HSEsol gives rutile-type iron difluoride a polycrystalline shear modulus G of 36.3 GPa, a Young's modulus (isotropic average) of 98.6 GPa, an isotropic Poisson's ratio of 0.356, a single-crystal elastic constant C11 of 131 GPa, a single-crystal elastic constant C12 of 101 GPa and a single-crystal elastic constant C13 of 96.7 GPa. In the lab, FeF2 (P42/mnm) shows a C11 of 121.1 GPa (298 K), a C12 of 92.75 GPa (298 K) and a C13 of 93 GPa (at 1.5 K). optB88-vdW predicts that FeSi-type cobalt monosilicide has a polycrystalline shear modulus G of 107 GPa, a Young's modulus (isotropic average) of 274 GPa, an isotropic Poisson's ratio of 0.281, a single-crystal elastic constant C11 of 340 GPa, a single-crystal elastic constant C12 of 143 GPa and a single-crystal elastic constant C13 of 143 GPa. When it is measured, the C11 is 345.3 GPa (single crystal, 300 K) and the C12 is 131.3 GPa (single crystal, 300 K). rev-vdW-DF2 predicts that 3R-silver gallate has a polycrystalline shear modulus G of 47.1 GPa, a Young's modulus (isotropic average) of 127 GPa, an isotropic Poisson's ratio of 0.354, a single-crystal elastic constant C11 of 233 GPa, a single-crystal elastic constant C12 of 84.0 GPa and a single-crystal elastic constant C13 of 74.0 GPa. GGA-PBEsol gives bismuth copper selenium oxide (BiCuOSe) [P4/nmm] a polycrystalline shear modulus G of 36.1 GPa, a Young's modulus (isotropic average) of 95.2 GPa, an isotropic Poisson's ratio of 0.320, a single-crystal elastic constant C11 of 156 GPa, a single-crystal elastic constant C12 of 69.4 GPa and a single-crystal elastic constant C13 of 65.3 GPa. Experimentally, it has a Young's modulus of 76.5 GPa (tetragonal, ZrSiCuAs type) and a Poisson's ratio of 0.25 (298 K). r2SCAN+rVV10 predicts that copper(I) chromite (CuCrO2) [R-3m] has a polycrystalline shear modulus G of 59.1 GPa, a Young's modulus (isotropic average) of 160 GPa, an isotropic Poisson's ratio of 0.349, a single-crystal elastic constant C11 of 238 GPa, a single-crystal elastic constant C12 of 85.0 GPa and a single-crystal elastic constant C13 of 145 GPa. As measured, it has a C11 of 242 GPa (experimental value quoted from Aktas et al.). HSE06+D3 predicts that trichromium silicide (Cr3Si) [Pm-3n] has a polycrystalline shear modulus G of 83.7 GPa, a Young's modulus (isotropic average) of 200 GPa and an isotropic Poisson's ratio of 0.196. When it is measured, the shear modulus is 137 GPa, the Young's modulus is 342 GPa (single crystal, Voigt-Reuss mean of ultrasonic elastic constants) and the Poisson's ratio is 0.286. HSE gives alpha-hafnium metal a polycrystalline shear modulus G of 72.1 GPa, a Young's modulus (isotropic average) of 178 GPa, an isotropic Poisson's ratio of 0.233, a single-crystal elastic constant C11 of 204 GPa, a single-crystal elastic constant C12 of 67.7 GPa and a single-crystal elastic constant C13 of 60.4 GPa. As measured, it has a shear modulus of 55.8 GPa (single crystal, Hill average of measured single-crystal constants), a Young's modulus of 138 GPa (hexagonal, 298 K), a Poisson's ratio of 0.289 (hcp), a C11 of 189.1 GPa (hcp, single crystal, 73 K, contains 4.1 mass% Zr), a C12 of 77 GPa (experimental value quoted from Landolt-Börnstein) and a C13 of 66.1 GPa (hcp, single crystal, 298 K, contains 4.1 mass% Zr). r2SCAN+D3 gives B2 NiAl [Pm-3m] a polycrystalline shear modulus G of 89.5 GPa, a Young's modulus (isotropic average) of 231 GPa, an isotropic Poisson's ratio of 0.291, a single-crystal elastic constant C11 of 243 GPa, a single-crystal elastic constant C12 of 154 GPa and a single-crystal elastic constant C13 of 154 GPa. Experimentally, it has a shear modulus of 71.5 GPa (polycrystal, 295 K), a Young's modulus of 183.1 GPa (ultrasonic pulse-echo), a Poisson's ratio of 0.313 (298 K), a C11 of 204.6 GPa (single crystal) and a C12 of 137 GPa.